Formula; Space group; System; Functional; Remark; Result; experiment
C10H6S2; P-1; at 0.5 GPa; r2SCAN+D3(BJ)-ATM; doubtful; hole effective mass mh* harmonically averaged over directions 2.865 m_e; -
C₈H₆N₂O₂Te₄; P-1; -; rVV10; -; computed band gap 0.0 eV; -
Fe2NiB3; R32; -; DFT (PBEsol); -; DOS within ~0.2 eV of EF 0.709 states/eV per atom; -
Cs₂NaGaBr₆; Fm-3m; -; BEEF-vdW; -; "Poisson's ratio νH in the Hill approximation 0.251; longitudinal sound speed in the polycrystalline material 2.670 km/s; transverse elastic wave velocity in the polycrystal 1.540 km/s; ΘD (elastic) 155.0 K"; -
NiGe₂P₃; Cm; -; PET-OMat-S (machine-learned potential); -; "Hill-averaged shear modulus GH 29.97 GPa; Young's modulus (Voigt–Reuss–Hill average) 79.98 GPa; Poisson's ratio νH in the Hill approximation 0.335; longitudinal sound speed in the polycrystalline material 5.283 km/s; transverse elastic wave velocity in the polycrystal 2.635 km/s; ΘD (elastic) 329.6 K"; -
Co₄FePtNi₁₂; P-1; [100] axis strained uniaxially by +2%; r2SCAN meta-GGA; -; mean atomic volume 11 Å³/atom; -
YSi2; P6/mmm; -; SevenNet-l3i5 (machine-learned potential); -; mean atomic volume 19 Å³/atom; volume = 17.71 Å³/atom (diffraction)
modified spinel Zn₂SiO₄; -; -; HSE06 hybrid DFT; -; computed band gap 4.1 eV; Zn2SiO4 (willemite, R-3): band gap = 5.4 eV
In₂Al₅P₆As; R3m; -; PBE0-1/3; -; "computed Eg^dir 3.976 eV; median energy of optical transitions 6.631 eV"; -
AgPbSeF; P4/nmm; -; DFT (PBEsol); -; "hole effective mass mh* harmonically averaged over directions 0.510 m_e; Hill-averaged shear modulus GH 24.61 GPa; Young's modulus (Voigt–Reuss–Hill average) 65.75 GPa; elastic tensor component C11 105.8 GPa; elastic tensor component C12 56.18 GPa"; -
HfVS₂Se₂; P-3m1; -; rVV10; -; "crystal density 5.676 g/cm³; mean nearest-neighbour distance 2.551 Å; cell length a 3.573 Å; unit cell dimension c 11.95 Å; avg. NN distance at the V site (6 neighbors) 2.553 Å"; -
CClN; R3m; -; r2SCAN+D4; -; mean atomic volume 19 Å³/atom; CClN (Pmmn): volume = 21.63 Å³/atom (diffraction)
AuAg4NiSn2; Amm2; -; DFT (PBEsol); -; formation enthalpy 0.0 eV/atom; -
ordered Fe₃Ge₀.₅Sn₀.₅; P4/mmm; -; PBEsol+DMFT; -; "largest screened d-shell local moment in the paramagnetic phase 2.398 Bohr magnetons; largest unscreened (instantaneous) d-shell local moment 2.636 Bohr magnetons"; -
BiNi₂GaO₆; R3; -2.4% biaxial strain parallel to (11-20); HSE06 hybrid DFT; -; "cell length a 5.068 Å; unit cell dimension c 13.64 Å; crystal density 7.906 g/cm³; mean nearest-neighbour distance 1.925 Å; shortest bond length from Ni to its first coordination sphere 1.829 Å; first-shell Ni bond distance (max.) 2.170 Å"; -
Ba₄TiRuO₈; Cmmm; [010] axis strained uniaxially by -1.5%; HSE06 hybrid DFT; -; first-shell Ba bond distance (max.) 2.859 Å; -
ZnP₂; Pna2₁; -; HLE17; doubtful; hole effective mass mh* harmonically averaged over directions 0.710 m_e; ZnP2 (P21/c): hole mass = 4.27 m_e (along a, exciton reflectivity and transmission spectra)
Hf6RhPb2; P-62m; -1% uniaxial strain along [0001]; DFT (PBEsol); doubtful; strain energy 0.617 meV/atom; -
Ti4Si2SnPb; P2/m; -; DFT-LDA; -; computed band gap 0.0 eV; -
Pb₄Cd₂TeSSe₄; C2; +1.6% biaxial strain parallel to (100); evGW@r2SCAN; -; computed Eg^dir 1.192 eV; -
SiO₂; P2₁; -; r2SCAN meta-GGA; -; mean atomic volume 15 Å³/atom; SiO2 (P3121): volume = 12.58 Å³/atom (diffraction)
ScSiGe; Cmcm; -; r2SCAN meta-GGA; -; formation enthalpy -0.4 eV/atom; -
BaCuAg₂In; I4mm; [001] axis strained uniaxially by -1.5%; r2SCAN meta-GGA; -; "cell length a 4.979 Å; unit cell dimension c 9.786 Å; crystal density 7.276 g/cm³; mean nearest-neighbour distance 2.803 Å; shortest bond length from Cu to its first coordination sphere 2.618 Å; first-shell Cu bond distance (max.) 2.667 Å"; -
WSTe; Cm; -; DFT-LDA; doubtful: it includes the strain energy of another functional's geometry; formation enthalpy -0.5 eV/atom; -